DFT results

Formula, Space group, Functional, Remark, Result, measured
ZrV5CN5, P3m1, PET-MAD-S 1.6 (machine-learned potential), -, elastic stiffness coefficient c44 148.6 GPa; Poisson's ratio (Hill) 0.231; isotropic aggregate V_P 8.897 km s⁻¹; transverse elastic wave velocity in the polycrystal 5.261 km s⁻¹; Debye temperature derived from elastic moduli 829.8 K, -
La2 Si3 Y2, "P6̄m2, no. 187", PET-OMAD-S (machine-learned potential), -, elastic stiffness coefficient c44 14.54 GPa, -
Ge1 Ni4 Si3, "R3, no. 146", PET-OMat-S (machine-learned potential), -, elastic stiffness coefficient c44 24.55 GPa; Poisson's ratio (Hill) 0.401; isotropic aggregate V_P 5.526 km s⁻¹; transverse elastic wave velocity in the polycrystal 2.249 km s⁻¹; Debye temperature derived from elastic moduli 332.3 K, -
Ge1 Pt3 Si2 Ti3, "P6̄, no. 174", SevenNet-0 (machine-learned potential), -, elastic stiffness coefficient c44 24.86 GPa, -
VTaC2, I41/amd, PET-OMat-S (machine-learned potential), -, elastic stiffness coefficient c44 155.1 GPa; Poisson's ratio (Hill) 0.246; isotropic aggregate V_P 7.189 km s⁻¹; transverse elastic wave velocity in the polycrystal 4.174 km s⁻¹; Debye temperature derived from elastic moduli 634.5 K, -
Al2 As1 P1, "P3m1, no. 156", PET-OMAD-S (machine-learned potential), -, elastic stiffness coefficient c44 31.17 GPa; Poisson's ratio (Hill) 0.282; estimated Vickers hardness (empirical correlation) 5.703 GPa; isotropic aggregate V_P 6.369 km s⁻¹; transverse elastic wave velocity in the polycrystal 3.509 km s⁻¹; Debye temperature derived from elastic moduli 417.8 K, -
B1 C2 Ga1 Na2, "P6̄m2, no. 187", SevenNet-0 (machine-learned potential), -, elastic stiffness coefficient c44 30.55 GPa, -
Cu1 Nb1 O3, "R3̄c, no. 167", GGA-PBE, -, elastic stiffness coefficient c44 63.02 GPa; maximum zone-centre phonon frequency ω_max of the modelled cell 756.9 cm-1; Poisson's ratio (Hill) 0.384; isotropic aggregate V_P 6.790 km s⁻¹; transverse elastic wave velocity in the polycrystal 2.948 km s⁻¹; Debye temperature derived from elastic moduli 442.0 K, -
C1 N1 Nb1 Ta1, "P3m1, no. 156", PET-MAD-S 1.6 (machine-learned potential), -, elastic stiffness coefficient c44 65.05 GPa, -
hexagonal WO3, P6/mmm, r²SCAN, -, elastic stiffness coefficient c44 64.14 GPa; Poisson's ratio (Hill) 0.242; isotropic aggregate V_P 7.456 km s⁻¹; transverse elastic wave velocity in the polycrystal 4.352 km s⁻¹; Debye temperature derived from elastic moduli 583.2 K, "WO3 (phase not stated): Debye temperature 380 K (1 to 55 K, calorimetric, heat capacity)"
Ga2 In1 O6 Sc1, "P3̄m1, no. 164", MACE-MPA-0 (machine-learned potential), -, elastic stiffness coefficient c44 96.17 GPa; Poisson's ratio (Hill) 0.305; isotropic aggregate V_P 6.875 km s⁻¹; transverse elastic wave velocity in the polycrystal 3.642 km s⁻¹; Debye temperature derived from elastic moduli 534.0 K, -
L12 NbRu₃, -, BLYP, -, elastic stiffness coefficient c44 143.2 GPa; Poisson's ratio (Hill) 0.300; isotropic aggregate V_P 5.981 km s⁻¹; transverse elastic wave velocity in the polycrystal 3.196 km s⁻¹; Debye temperature derived from elastic moduli 427.1 K, -
Br6 Cs2 Hf1 V1, "P3̄m1, no. 164", PET-OMat-S (machine-learned potential), -, elastic stiffness coefficient c44 8.71 GPa; Poisson's ratio (Hill) 0.251; isotropic aggregate V_P 2.223 km s⁻¹; transverse elastic wave velocity in the polycrystal 1.282 km s⁻¹; Debye temperature derived from elastic moduli 131.4 K, -
Hg1 Te1, "P3₂21, no. 154", LDA+SOC, -, elastic stiffness coefficient c44 22.08 GPa; Poisson's ratio (Hill) 0.297; isotropic aggregate V_P 2.536 km s⁻¹; transverse elastic wave velocity in the polycrystal 1.362 km s⁻¹; Debye temperature derived from elastic moduli 148.4 K, "Hg1 Te1 (F-43m): Poisson's ratio 0.344 (isotropic average of measured elastic constants), longitudinal speed of sound 2.76 km/s (298 K); Hg1 Te1 (sphalerite, F-43m): Debye temperature 142 K (0 K)"
1T-ZrSe₂, "P3̄m1, no. 164", LDA, -, elastic stiffness coefficient c44 14.22 GPa; Poisson's ratio (Hill) 0.220, -
S1 Se1 Sn2, "R3̄m, no. 166", SevenNet-0 (machine-learned potential), -, elastic stiffness coefficient c44 33.60 GPa; Poisson's ratio (Hill) 0.333; isotropic aggregate V_P 3.744 km s⁻¹; transverse elastic wave velocity in the polycrystal 1.872 km s⁻¹; Debye temperature derived from elastic moduli 209.9 K, -
trigonal Se, -, SevenNet-l3i5 (machine-learned potential), doubtful: it relaxed to a cell whose proportions differ from the given one's by over 8%, elastic stiffness coefficient c44 1.60 GPa; Poisson's ratio (Hill) 0.294, "C44 14.9 GPa (hexagonal, single crystal, 300 K), Poisson's ratio 0.27 (from measured elastic constants, ultrasonic)"
Ni1 Pt1 Ru2, "P6̄m2, no. 187", PET-OMat-S (machine-learned potential), -, elastic stiffness coefficient c44 80.88 GPa; Poisson's ratio (Hill) 0.333; isotropic aggregate V_P 5.330 km s⁻¹; transverse elastic wave velocity in the polycrystal 2.667 km s⁻¹; Debye temperature derived from elastic moduli 373.0 K, -
Al4 As3 Sb1, "P4̄3m, no. 215", LDA+SOC, -, elastic stiffness coefficient c44 48.66 GPa, -
Al1 O3 Sc1, "R32, no. 155", MACE-MPA-0 (machine-learned potential), -, elastic stiffness coefficient c44 88.81 GPa; Poisson's ratio (Hill) 0.281; isotropic aggregate V_P 9.112 km s⁻¹; transverse elastic wave velocity in the polycrystal 5.029 km s⁻¹; Debye temperature derived from elastic moduli 766.1 K, "Al1 O3 Sc1 (perovskite, Pnma): longitudinal speed of sound 10.08 km/s (isotropic aggregate), transverse speed of sound 5.72 km/s (isotropic aggregate value)"
Mg4 O8 Si1 Sn1, "P3m1, no. 156", SevenNet-l3i5 (machine-learned potential), -, elastic stiffness coefficient c44 35.53 GPa; Poisson's ratio (Hill) 0.360; isotropic aggregate V_P 6.139 km s⁻¹; transverse elastic wave velocity in the polycrystal 2.870 km s⁻¹; Debye temperature derived from elastic moduli 424.2 K, -
Mo1 Ni6 W1, "P6̄m2, no. 187", MACE-MPA-0 (machine-learned potential), -, elastic stiffness coefficient c44 75.98 GPa; Poisson's ratio (Hill) 0.315; isotropic aggregate V_P 5.468 km s⁻¹; transverse elastic wave velocity in the polycrystal 2.842 km s⁻¹; Debye temperature derived from elastic moduli 413.9 K, -
Te8 W1 Zr1, "P422, no. 89", MACE-MPA-0 (machine-learned potential), -, elastic stiffness coefficient c44 21.51 GPa, -
Hf1 O6 Sn1 Zn2, "R3, no. 146", MACE-MPA-0 (machine-learned potential), -, elastic stiffness coefficient c44 78.17 GPa; Poisson's ratio (Hill) 0.250; isotropic aggregate V_P 5.691 km s⁻¹; transverse elastic wave velocity in the polycrystal 3.286 km s⁻¹; Debye temperature derived from elastic moduli 475.6 K, -